DFT results

We ran r2SCAN on NiAs-type titanium monotelluride (P6_3/mmc, hexagonal) and found that its V/N is 21 A^3/atom. As measured, TiTe (P63/mmc) has a volume of 20.34 Å³/atom (diffraction).

We ran rev-vdW-DF2 on rock-salt CaO (Fm-3m) and found that its V/N is 14 A^3/atom. Experimentally, it has a volume of 13.94 Å³/atom (298 K, diffraction).

When Ti2NiPt (Pmm2, orthorhombic) (at 2 GPa) is calculated with HSE06, the V/N is 14 A^3/atom.

When Ga2Te2ClBr (P1, triclinic) (Cm order) is calculated with r2SCAN+D3(BJ), the V/N is 32 A^3/atom.

When MgBi2O6 (P-31m) is calculated with vdW-DF2, the V/N is 14 A^3/atom.

We ran r2SCAN+D3(BJ) on ZrSn2S4Se2 (C2/m) (+3% biaxial strain in the (001) plane) and found that its V/N is 25 A^3/atom.

We ran r2SCAN on Mg2Cr2O7 (C2/m, monoclinic) (spins parallel) (remark: doubtful: the cell isn't fully relaxed) and found that its V/N is 12 A^3/atom.

When Ca2Pt4AgSb3 (P-4m2, tetragonal) is calculated with PBEsol, the V/N is 22 A^3/atom.

When Cs2ScAgH6 (Fm-3m) is calculated with PBEsol, the V/N is 15 A^3/atom.

When C24H15PF6O8S8 (P-1, triclinic) is calculated with r2SCAN+D3(BJ), the V/N is 11 A^3/atom.

When Na2Li2MoO4 (C2/m) is calculated with CHGNet 0.3.0 (machine-learned potential), the V/N is 12 A^3/atom.

When Ni8AuInSn2 (P3m1, trigonal) (at 4 GPa) is calculated with r2SCAN+SOC, the V/N is 13 A^3/atom.

When K3TaSeTe3 (Cmc2_1, orthorhombic) (Cm order with 39% unlike pairs) is calculated with HSE06, the V/N is 39 A^3/atom.

When LiLuTe2 (R-3m, rhombohedral) is calculated with PBEsol, the V/N is 27 A^3/atom.

We ran rev-vdW-DF2 on germanium monosulfide (P2_1/m, monoclinic) and found that its V/N is 21 A^3/atom. In experiments on GeS (Pnma), the volume is 20.48 Å³/atom (diffraction).

When Zr3AlN (Cmcm) (+3% uniaxial strain along [010]) is calculated with r2SCAN+rVV10, the V/N is 18 A^3/atom.

When La3Pd4Cu4 (Immm) (+1% uniaxial strain along [100]) is calculated with SevenNet-0 (machine-learned potential), the V/N is 20 A^3/atom.

We ran PBEsol on Ag5Pt5Sn2 (Pmmm, orthorhombic) and found that its V/N is 17 A^3/atom.

We ran MACE-MPA-0 (machine-learned potential) on ZrWCoSi2 (I-4m2, tetragonal) (+1.5% biaxial strain in the (001) plane) and found that its V/N is 16 A^3/atom.

We ran rigid-ion Morse (force field) on BaAl2ZrO6 (R32, rhombohedral) and found that its V/N is 11 A^3/atom.

When Ti2GeN (R-3m, rhombohedral) is calculated with PBEsol, the V/N is 13 A^3/atom.

When Cd2Sn2STe3 (P4mm, tetragonal) is calculated with PET-OMat-S (machine-learned potential), the V/N is 30 A^3/atom.

We ran PBEsol on Pt5Ni4 (C2/m) and found that its V/N is 13 A^3/atom.

We ran PBEsol on RbCaRhF6 (F-43m, cubic) and found that its V/N is 14 A^3/atom.

We ran HSE06 on CsKI2O6 (Pm) (+1.5% biaxial strain in the (001) plane) and found that its V/N is 20 A^3/atom.

When MnRu2PdCo2 (P4mm, tetragonal) is calculated with r2SCAN+rVV10 (remark: not the ground state; doubtful: it relaxed to a cell whose proportions differ from the given one's by over 8%), the V/N is 13 A^3/atom.

We ran r2SCAN+SOC on Hf6ZnBi2 (P-62m, hexagonal) and found that its V/N is 22 A^3/atom.

When In2Al2AsSb3 (Fmm2, orthorhombic) is calculated with BEEF-vdW, the V/N is 32 A^3/atom.

We ran r2SCAN on NiCr2SnO6 (R3) (+1.5% biaxial strain in the (11-20) plane) and found that its V/N is 11 A^3/atom.

When HfTaSnTe6 (P3m1, trigonal) is calculated with r2SCAN+D3(BJ), the V/N is 30 A^3/atom.

We ran r2SCAN on Hf2MnPt9 (I4/mmm) (remark: not the ground state) and found that its V/N is 16 A^3/atom.

When Au2In2Sb (P3m1, trigonal) (at 1 GPa) is calculated with PBEsol, the V/N is 24 A^3/atom.